crystal & symmetry & case & functional & remark & calculated E$_g$ [eV] & measured \\
\hline
NiSi & Pmmn & - & LDA & - & 0.00 & NiSi (Pnma): band gap 0 eV (metallic, no gap) \\
UAsS (100) & P4/nmm & 3.8 Å film & HISS & - & 0.00 & bulk UAsS (P4/nmm): band gap 0 eV (a metal, no gap) \\
CuNi$_2$ (001) & C2/c & 4.0 Å film & HSE06 & - & 0.00 & - \\
RhIr$_8$ & - & thin (100)-oriented layer, about 8 Å thick ({110} on the underlying cubic axes), with Co for the outermost Ir & MS1 & - & 0.00 & - \\
Sn$_2$KSe$_2$S$_2$ & P1 & - & PBEsol & - & 1.34 & - \\
Ga$_3$V$_5$ & I$\bar{4}$m2 & - & HSE06 & - & 0.00 & - \\
MgPdF4 & Cmmm & (010) surface, 13.3 Å film & HISS & - & 0.00 & - \\
AlSc$_2$Y$_3$N$_6$ (010) & C2/m & 4.9 Å film & HISS & - & 0.92 & - \\
CuNb$_2$Ti (110) & P4mm & 9.2 Å film & LDA & - & 0.00 & - \\
CdAuKS$_2$ (010) & P2/c & 21.4 Å film & r²SCAN+rVV10 & - & 2.35 & - \\
Zn5Se2Te3 & Imm2 & (100) surface, 6.3 Å film & HSE06 & - & 2.66 & - \\
Nb2Ni3Al & P63/mmc & - & BEEF-vdW & - & 0.00 & - \\
SnIn$_4$Mg$_4$ (001) & I4/mmm & 8.8 Å film & HSE06 & - & 0.00 & - \\
Li2SeI6 & R-3 & sheet, 1 layer & MS0 & - & 2.21 & - \\
Zr2ZnIn & - & (100) film, about 11 Å thick ({110} on the underlying tetragonal axes), with Cd for the outermost In & HSE06 & - & 0.00 & - \\
TiInAgS$_3$ & - & thin (010)-oriented layer, about 8 Å thick (on the ordered crystal's own axes) & HSE06 & - & 0.00 & - \\
LiKS & P6$_3$/mmc & - & r²SCAN & - & 3.36 & - \\
Pb4SnS5 & I4/m & - & HSE06 & - & 0.53 & Pb0.8Sn0.2S (alloy, Pnma): band gap 1.22 eV (295 K, diffuse reflectance) \\
BeCsCl$_3$ (110) & C2/m & 20.9 Å film & PBEsol+D3(BJ) & - & 5.29 & - \\
Rh5Sn & Cmmm & (010) surface, 17.4 Å film & N12 & - & 0.00 & - \\
In$_2$ZnSe$_4$ & P3m1 & - & sX-LDA & - & 0.53 & In2ZnSe4 (I-4): band gap 1.82 eV \\
Hg$_2$Cd$_3$S$_3$Se$_2$ (100) & C2 & 4.7 Å film & LDA & - & 1.87 & - \\
ordered MoS$_{1.5}$Te$_{0.5}$ & P2/m & - & SCAN+rVV10 & - & 0.67 & - \\
MgHfZr3N5 & Cm & - & PBEsol & - & 0.00 & - \\
ZnCaGe & P6$_3$/mmc & - & vdW-DF3-opt1 & - & 0.00 & - \\
CrInO$_3$ (100) & Pnma & 5.4 Å film & PBEsol & not the ground state & 0.00 & - \\
Sr$_3$SiCl$_2$ (010) & Immm & 13.2 Å film & PBEsol & - & 0.21 & - \\
Ga$_3$InN$_2$As$_2$ & Cm & - & LDA & - & 0.00 & - \\
Mg2AsSb3 & Cmc21 & - & mBJ+SOC & - & 0.17 & - \\
Mg3Hf2TiN6 & - & (100) film, about 13 Å thick (on the ordered crystal's own axes), with Zn for the outermost Mg & HISS & - & 2.34 & - \\
SnMnSb$_2$O$_8$ (010) & Cmmm & 6.8 Å film & HSE06 & not the ground state; doubtful & 1.09 & - \\
In$_3$Zr$_2$Sc (100) & Cmmm & 6.6 Å film & r²SCAN & - & 0.00 & - \\